| formula | space group | system | functional | remark | average volume per atom [Å^3/atom] | lab value |
|---|---|---|---|---|---|---|
| Pb₃Se₂Sn₂Te₃ | I4mm | -3% [110] uniaxial strain | PBE | - | 32.0 | - |
| Cr₂TaW₂ | I4/mmm | - | MACE-MPA-0 (machine-learned potential) | - | 14.9 | - |
| GeSi₃Zr₂ | C2/m | - | PET-OMat-S (machine-learned potential) | - | 17.2 | - |
| gadolinium aluminate (GdAlO₃) | R-3c | +2% [1-100] uniaxial strain | PBE | doubtful: the cells may differ in a second way, such as a distortion that only some of them made, so their differences needn't come from the stated change | 10.7 | unstrained GdAlO3 (Pnma): volume 10.38 Å³/atom (295 K, diffraction) |